Simulation summary

yttrium gallium arsenide YGa6As7 (space group R3m, No. 160); PET-OMat-S+D3(BJ) (machine-learned potential); volume: 24.2 Å³/atom
C14H6Br2O2 (space group P-1, No. 2), at 2 GPa; r²SCAN+D3(BJ); volume: 10.4 Å³/atom; vs measured: C14H6Br2O2 (P-1) at ambient pressure: volume = 11.91 Å³/atom (100 K, diffraction)
La2NiGa10 (space group I4/mmm), +2% biaxial strain in the (100) plane; DFT (r2SCAN); volume: 19.3 Å³/atom
Mn3Co2Ni7 (space group Pmmm); MACE-MPA-0 (machine-learned potential); volume: 11.4 Å³/atom
V-W-Ir compound V4WIr5 (space group P4/mmm, No. 123); DFT (r2SCAN); volume: 14.0 Å³/atom
Co-Ni-Ag-Cu compound CoNiAgCu (space group Pmm2, No. 25); hybrid DFT (HSE06); volume: 13.7 Å³/atom
Zr-Fe-Zn compound Zr3Fe8Zn (space group R3m, No. 160), no spin; DFT-PBEsol; volume: 12.8 Å³/atom
scandium indium sulfide Sc4In3S (space group Cmmm, No. 65); DFT-PBEsol; volume: 22.3 Å³/atom
Cd5BeS3Se3 (space group P3m1, No. 156); PET-MAD-S 1.6 (machine-learned potential); volume: 25.1 Å³/atom
titanium chromium arsenide TiCrAs (space group P-62m, No. 189); DFT (r2SCAN); volume: 13.9 Å³/atom
BaBiSeS (space group R3m); mBEEF; volume: 30.9 Å³/atom
B2Al5As4P3 (space group R3m, No. 160); DFT (r2SCAN); volume: 19.3 Å³/atom